Ni2ZrAl (Fm-3m)
functional: PET-OMATPES (a learned potential that was trained on r2SCAN), at its own relaxed structure and not DFT's
volume: 14 A^3/atom

C15 TaV2 (Fd-3m)
functional: revPBE+D3
rigidity modulus μ of the isotropic aggregate: 44.2 GPa
E (polycrystalline average): 124 GPa
polycrystalline Poisson's ratio ν: 0.405
single-crystal elastic constant C11: 289 GPa
single-crystal elastic constant C12: 182 GPa
single-crystal elastic constant C13: 182 GPa
expt.: shear modulus = 47.8 GPa (10 K, resonant ultrasound spectroscopy), Poisson's ratio = 0.375 (300 K, resonant ultrasound spectroscopy); TaV2 (alloy, Im-3m): Young's modulus = 143.8 GPa (295 K, resonant ultrasound spectroscopy)

rock-salt niobium monocarbide
functional: PET-OMat (a learned potential that was trained on PBE), at its own relaxed structure and not DFT's
enthalpy of formation: -0.5 eV per atom
expt.: formation enthalpy = -138.2 kJ/mol (NaCl type)

CrLiGe2O6 (P21/c)
functional: r2SCANh
K0: 113 GPa

wurtzite-stannite copper zinc silicon sulfide, structure relaxed at the r²SCAN level
functional: r2SCAN0
computed Eg (direct): 3.63 eV
expt.: smallest direct gap = 3.32 eV (wurtz-stannite, 300 K)

EuKGeS4 (P21)
functional: PBE0
computed Eg (direct): 1.77 eV
expt.: band gap = 1.71 eV (monoclinic)

EuO (Fm-3m)
functional: PBE+D3
magnetization M: 3.5 μB/atom
expt.: saturation moment per atom = 3.38 μB (NaCl type, 4.2 K, magnetization)

RhLa (Cmcm)
functional: SCAN
volume: 23 A^3/atom

tetragonal PTO, structure relaxed at the r²SCAN level
functional: r2SCANh
computed band gap: 2.9 eV

zinc-blende InAs (F-43m)
functional: vdW-DF2
K0: 37 GPa
expt.: bulk modulus = 60 GPa (zincblende)

ZrAu2 (I4/mmm)
functional: hybrid DFT (HSE06)
unit cell dimension a: 3.555 Å
cell length c: 8.846 Å
expt.: a = 3.53 Å (MoSi2 type)

B33 PtZr
functional: r2SCAN-L
volume: 19 A^3/atom
expt.: PtZr (Pm-3m): volume = 18.13 Å³/atom (diffraction)

tungsten tetraboride (WB4) (P63/mmc)
functional: r2SCAN+rVV10
rigidity modulus μ of the isotropic aggregate: 232 GPa
E (polycrystalline average): 557 GPa
polycrystalline Poisson's ratio ν: 0.199
single-crystal elastic constant C11: 587 GPa
single-crystal elastic constant C12: 121 GPa
single-crystal elastic constant C13: 102 GPa

tetragonal silver thiogallate
functional: SCAN
unit cell dimension a: 5.733 Å
cell length c: 10.399 Å
expt.: a = 5.757 Å

hausmannite (trimanganese tetraoxide)
functional: HSE06+D3
remark: D3 may have made this false
spin contribution to the Mn magnetic moment: 4.03 μB
expt.: ordered moment = 3.05 μB (hausmannite, for Mn, 29 K, octahedral B site)

D8m pentamolybdenum trisilicide
functional: r2SCANh
magnetization M: 0.0 μB/atom